DFT results

orthorhombic LaInO3 (Pnma), +1.2% biaxial strain in the (001) plane by DFT-r2SCAN => volume per atom 14.3 A^3/atom [measured: unstrained LaInO3 (Pnma): volume 13.97 Å³/atom (295 K, diffraction)]
KV$_2$Br$_6$ (P-31m), ferromagnetic (0001) planes stacked antiferromagnetically by SOGGA => magnetic moment per atom 0.00 μB/atom
CH$_3$BCl$_5$NSi (P2$_1$/m) by r2SCAN+D3(BJ) (remark: doubtful) => electron effective mass 2.95 m₀
La2Cu2O5 (Pbam), -1.6% biaxial strain in the (100) plane by PET-MAD-S 1.6 (machine-learned potential) => volume per atom 12.0 A^3/atom [measured: unstrained La2Cu2O5 (Pbam): volume 12.44 Å³/atom (10 K, diffraction)]